Simulation summary

Calculations on Ga$_2$PSb (space group #156) with DFT-LDA yield a total DOS at the Fermi energy of 0.067 states/eV per atom.
Calculations on Mo2VReS8 (space group Pmm2) (+1.2% biaxial strain in the (010) plane) with DFT-LDA yield a theoretical band gap E$_g$ of 0.0 eV.
With MACE-MPA-0 (machine-learned potential), we obtain for hafnium zirconium titanium oxide (HfZr$_2$TiO$_8$) (space group #111) a cell volume per atom of 11 Å3/atom.
Calculations on hafnium tungsten nitride (HfWN$_2$) (space group #187) with GGA-PBE yield a cell volume per atom of 11 Å3/atom.
Calculations on barium strontium gallium telluride (BaSrGa$_4$Te$_8$) (space group #5) (under uniaxial strain of +1.5% in the [001] direction) with PET-OMat-S (machine-learned potential) yield a cell volume per atom of 35 Å3/atom.
With GGA-PBEsol, we obtain for magnesium cadmium oxide (MgCd$_2$O$_3$) (space group #164) (under biaxial strain of +2% in the (0001) plane) an energy difference ΔE with respect to the unstrained lattice of 6.526 meV/atom and a half-trace of the in-plane stress tensor (compression negative) of 4.457 GPa.
Calculations on Cs4TiGeCl12 (space group R-3m) (at 2 GPa) with GGA-PBE yield a cell volume per atom of 29 Å3/atom.
Calculations on Ta5Al2C3 (space group R-3m) (+2% biaxial strain in the (0001) plane) with r²SCAN yield a cell volume per atom of 14 Å3/atom.
With GGA-PBE, we obtain for a freestanding sheet of W$_2$SSe$_3$ (remark: doubtful) an ionization energy of 5.1 eV.
With DFT-LDA, we obtain for titanium nitride (Ti$_2$N) (space group #164) a cell volume per atom of 12 Å3/atom. Experimentally, Ti2N (I41/amd) has a volume of 12.58 Å³/atom (diffraction).
Calculations on indium copper oxide (InCu$_3$O$_2$) (space group #3) (under uniaxial strain of +1.2% in the [100] direction) with GGA-PBE yield an energy difference ΔE with respect to the unstrained lattice of 0.066 meV/atom and a uniaxial stress σ (positive in tension) of 0.184 GPa.
With PET-OMAD-S (machine-learned potential), we obtain for Li$_6$PBi (space group #187) (under biaxial strain of +0.75% in the (0001) plane) a cell volume per atom of 18 Å3/atom.